When C8 Si5 Ti3 (P3m1) ((11-20)-plane biaxial strain: +2%, cell clamped out of plane) is calculated with HSE06, the theoretical minimum vertical band gap is 1.395 eV, the strain energy is 13.34 meV per atom and the average in-plane normal stress (+ tensile, − compressive) is 9.341 GPa.
When Y2Se3 (P-3m1) (+1.5% shear strain between [1-100] and [0001]) is calculated with GW (G0W0@PBEsol), the theoretical minimum vertical band gap is 2.442 eV and the median energy of optical transitions is 5.391 eV.
When Cu2 Hg1 S4 Ti1 (I-42m) (under uniaxial strain of +2.25% in the [100] direction) is calculated with r²SCAN, the theoretical minimum vertical band gap is 0.571 eV.
We ran r²SCAN on H4 Mg1 Na2 (I4/mmm) and found that its theoretical minimum vertical band gap is 4.587 eV.
We ran RS-DDH on C18H16S2 (P21/c) and found that its theoretical minimum vertical band gap is 4.713 eV.
We ran PBE0 on Ca1 Pb2 Te3 (Immm) (under uniaxial strain of -1% in the [010] direction) and found that its theoretical minimum vertical band gap is 2.445 eV.
We ran LDA on ilmenite CdSnO3 (R-3) (under uniaxial strain of +1% in the [11-20] direction) and found that its theoretical minimum vertical band gap is 1.046 eV. When unstrained CdSnO3 (ilmenite, R-3) is measured, the band gap is 3.07 eV.
We ran HSE06 on Au1 O2 Sb1 (R-3m) and found that its theoretical minimum vertical band gap is 2.474 eV and its mh* (harmonic average over directions) is 1.249 m_0.
We ran r2SCAN+D3(BJ) on Br1 O1 Y1 (P4/nmm) and found that its theoretical minimum vertical band gap is 4.954 eV.
We ran TPSS on Ag2 S4 Sn1 Sr1 (I222) (under uniaxial strain of -0.8% in the [010] direction) and found that its theoretical minimum vertical band gap is 1.150 eV.
We ran r²SCAN on Ag1 Al1 S2 (Pna21) and found that its theoretical minimum vertical band gap is 2.674 eV. Experiment gives Ag1 Al1 S2 (I-42d) a band gap of 3.13 eV (single crystal, room-temperature gap).
When 8H-SiC (P63mc) (+1.8% shear strain between [11-20] and [1-100]) is calculated with evGW0@r2SCAN, the theoretical minimum vertical band gap is 3.844 eV and the median energy of optical transitions is 8.660 eV. Measurements on unstrained SiC (3C, F-43m) find a smallest direct gap of 6.0 eV (298 K).
When C3H6NSb (C2/c) (pressure: 4 GPa) is calculated with HSE06+D3(BJ), the theoretical minimum vertical band gap is 4.107 eV.
We ran PBEsol on P2 Pd1 (Pa-3) and found that its theoretical minimum vertical band gap is 0.765 eV.
We ran r²SCAN on grumiplucite (HgBi2S4) and found that its theoretical minimum vertical band gap is 1.498 eV. As measured, it has a band gap of 1.41 eV (powder, diffuse reflectance).
When Na2 Se2 Sr1 (P-3m1) ((11-20)-plane biaxial strain: +2%, cell clamped out of plane) is calculated with r2SCAN0, the theoretical minimum vertical band gap is 4.189 eV.